Calculated properties

When Ta11NbCr4 (space group Pm-3m) is calculated with r2SCAN-L (remark: doubtful: it includes the strain energy of another functional's geometry), the energy of formation is 0.1 eV per atom.

When NaCaClBr2 (space group Cmcm) is calculated with SCAN+rVV10 (remark: doubtful: it includes the strain energy of another functional's geometry), the energy of formation is -2.3 eV per atom.

We ran hybrid DFT (HSE06) on LaRuSbO6 (space group P312) and found that its energy of formation is -2.0 eV per atom.

We ran BEEF-vdW on stannite Cu2HgSiTe4 (space group I-42m) (remark: doubtful: it includes the strain energy of another functional's geometry) and found that its energy of formation is -0.1 eV per atom.

When Ni2ZnAl2 (space group P-3m1) is calculated with DFT-LDA (remark: doubtful: it includes the strain energy of another functional's geometry), the energy of formation is -0.5 eV per atom.

We ran rev-vdW-DF2 on ScZrIn (space group P6_3/mmc) (remark: doubtful: it includes the strain energy of another functional's geometry) and found that its energy of formation is -0.3 eV per atom.

When Co7Ni2Cu (space group P3m1) is calculated with AM05 (remark: doubtful: it includes the strain energy of another functional's geometry), the energy of formation is 0.0 eV per atom.

When Ca4CuNi (space group Pmn2_1) is calculated with PET-OMat-S (machine-learned potential), the energy of formation is -0.1 eV per atom.

When Zn3Ta2O8 (space group C2/c) is calculated with SevenNet-l3i5 (machine-learned potential), the energy of formation is -2.2 eV per atom.

We ran mBEEF on BaAgAuF12 (space group Pmm2) (remark: doubtful: it includes the strain energy of another functional's geometry) and found that its energy of formation is -1.6 eV per atom.

We ran DFT (r2SCAN) on HfCrRuAl (space group F-43m) and found that its energy of formation is -0.6 eV per atom.

We ran SCAN+rVV10 on NiPd7Cu4Sn4 (space group P-43m) (remark: doubtful: it includes the strain energy of another functional's geometry) and found that its energy of formation is -0.3 eV per atom.

When La3SO3 (space group R-3) is calculated with optPBE-vdW (remark: doubtful: it includes the strain energy of another functional's geometry), the energy of formation is -3.3 eV per atom.

We ran DFT (r2SCAN) on ordered ZrTa2MoSi0.5Ge1.5 (space group C2) and found that its energy of formation is -0.4 eV per atom.

We ran DFT (r2SCAN) on FeCo3Pt (space group P2_1/m) and found that its energy of formation is -0.1 eV per atom.

We ran MACE-MPA-0 (machine-learned potential) on germanium disulfide (GeS2) (space group Fdd2) and found that its energy of formation is -0.3 eV per atom. As measured, GeS2 (P21/c) has a formation enthalpy of -125 kJ/mol, or -0.431 eV per atom (at 298 K, by fluorine bomb calorimetry).